Simulation summary

Within r²SCAN, TlGaS2 (I4/mcm) is found to have a theoretical density of 5.852 g/cm3, a nearest-neighbor distance averaged over all atoms of 2.509 Å, a cell length a of 7.858 Å, a unit-cell edge length c of 6.216 Å and a mean distance between the sulfur site and the 2 closest atoms of 2.309 Å. In the lab, TlGaS2 (C2/c) shows a density of 5.72 g/cm³ (single crystal, 293 K).

Within r²SCAN+D3(BJ), Br1 Cl2 Sb3 Zn6 (P31m) is found to have a volume per atom of 27 A^3/atom.

Within GGA-PBE, Al6C3N2 (R-3m) is found to have a cell length a of 3.275 Å, a unit-cell edge length c of 40.52 Å, a theoretical density of 2.990 g/cm3 and a nearest-neighbor distance averaged over all atoms of 1.913 Å. Measurements on it find a = 3.248, c = 40.03 Å (15R) and a density of 3.04 g/cm³.

Within GGA-PBEsol, ZrMn$_{2}$ Laves phase (no spin) is found to have a calculated energy band gap of 0.0 eV.

Al1 Ga1 N1 P1 (Pmm2) was studied in r²SCAN, where its lowest Γ-point phonon frequency excluding acoustic modes (imaginary reported as negative) equals 155.6 cm^-1.

Within r²SCAN, Hf1 O7 Sr3 Ti1 (I4mm) (+2% biaxial strain in the (110) plane) is found to have a volume per atom of 14 A^3/atom.

Within r²SCAN+rVV10, RbFeBr4 (P4/mmm) (remark: doubtful: it includes the strain energy of another functional's geometry) is found to have an enthalpy of formation of -1.2 eV atom⁻¹.

Within GGA-PBEsol, Ba1 O6 Sc2 Zr1 (R32) is found to have an effective mass of electrons of 0.66 m_0.

Heusler ZrCu2Al (Fm-3m) was studied in GGA-PBEsol (remark: without LO-TO splitting), where its highest optical phonon frequency at Γ equals 264 cm^-1.

Cs2MoCl6 (Fm-3m) was studied in GGA-PBEsol, where its c$_{44}$ equals 7.33 GPa, its maximum local spin moment equals 1.602 Bohr magnetons, its Poisson's ratio (Voigt–Reuss–Hill average) equals 0.295, its longitudinal sound speed in the polycrystalline material equals 2.313 km s⁻¹, its polycrystalline shear wave velocity equals 1.247 km s⁻¹ and its θ$_{D}$ from elastic constants equals 134.4 K.

chalcopyrite cadmium silicon diarsenide (+1.5% biaxial strain in the (001) plane) was studied in GGA-PBE (remark: doubtful: the gap is so narrow that the bands may be inverted), where its hole eff. mass (directional harmonic avg.) equals 0.055 m_0.

ordered AlAs$_{0.5}$Sb$_{0.5}$ (P$\bar{4}$m2) was studied in GGA-PBEsol, where its hole eff. mass (directional harmonic avg.) equals 0.188 m_0, its G$_{H}$ equals 33.38 GPa, its E$_{Hill}$ equals 84.89 GPa, its c$_{11}$ equals 113.1 GPa and its c$_{12}$ equals 26.36 GPa.

yttrium monoaluminate (R$\bar{3}$c) was studied in GGA-PBEsol (remark: doubtful: the cell is unstable against strain in DFT), where its E$_{Hill}$ equals 296.6 GPa, its Poisson's ratio (Voigt–Reuss–Hill average) equals 0.254, its longitudinal sound speed in the polycrystalline material equals 8.170 km s⁻¹, its polycrystalline shear wave velocity equals 4.689 km s⁻¹ and its θ$_{D}$ from elastic constants equals 716.9 K. Experimentally, YAlO3 (Pnma) has a longitudinal speed of sound of 8.13 km/s (at room temperature, from the elastic moduli and density). Experimentally, YAlO3 (perovskite structure, Pnma) has a transverse speed of sound of 4.57 km/s (polycrystal).

Within r²SCAN, Cu1 Li1 S8 Zr4 (F$\bar{4}$3m) (remark: doubtful: it includes the strain energy of another functional's geometry) is found to have an enthalpy of formation of -1.7 eV atom⁻¹.

B6 Co12 Ho1 (R$\bar{3}$m) was studied in GGA-PBE, where its enthalpy of formation equals -0.4 eV atom⁻¹.

A two-dimensional (2D) nanosheet of S1 Se1 Sn1 (+2% biaxial strain in its plane) was studied in GGA-PBEsol (remark: doubtful), where its E$_{vac}$ − E$_{CBM}$ equals 5.5 eV.

Within GGA-PBE, Ge1 Ir1 Ni1 Si1 (P2$_{1}$/m) is found to have a mean density of states in a window of roughly ±0.2 eV centred on E$_{F}$ of 0.296 states/eV per atom.

ordered Sn$_{0.5}$Ge$_{0.5}$Se$_{0.5}$Te$_{0.5}$ (R3m) was studied in WC, where its calculated lowest direct bandgap equals 0.452 eV.

A sheet of W2SSe3 (+1% uniaxial strain in its plane, at right angles to a shortest lattice vector) was studied in SCAN (remark: doubtful), where its IP equals 5.3 eV.

Within HSE06@PBE, a two-dimensional (2D) nanosheet of gallium monotelluride (+1.5% uniaxial strain in its plane, at right angles to a shortest lattice vector) is found to have a calculated lowest direct bandgap of 2.180 eV.

Within GGA-PBEsol, SnSiO4 (Cmmm) is found to have a lowest Γ-point phonon frequency excluding acoustic modes (imaginary reported as negative) of 135.0 cm^-1 and a one-third of the trace of the high-frequency dielectric tensor of 4.078.

mercury(II) telluride (P6$_{3}$/mmc) was studied in PBE+D3, where its enthalpy of formation equals 0.0 eV atom⁻¹. When HgTe (F-43m) is measured, the formation enthalpy is -33.9 kJ/mol (298 K).

Within GGA-PBE, Fe1 Ni6 Os1 (C2/m) (+3% biaxial strain in the (001) plane, other dimensions held) is found to have a mean density of states in a window of roughly ±0.2 eV centred on E$_{F}$ of 1.245 states/eV per atom, a near-E$_{F}$ spin polarization of -17.79 %, a maximum local spin moment of 3.024 Bohr magnetons, an E$_{strained}$ − E$_{unstrained}$ of 29.47 meV atom⁻¹ and a direction-averaged in-plane stress σ$_{ip}$ (positive for tension) of 12.66 GPa.

Within GGA-PBEsol, CuS (F-43m) (remark: without LO-TO splitting) is found to have a highest optical phonon frequency at Γ of 284 cm^-1. Experiment gives CuS (hexagonal covellite, P63/mmc) a highest zone-centre phonon of 471 cm⁻¹ (film, Raman spectroscopy).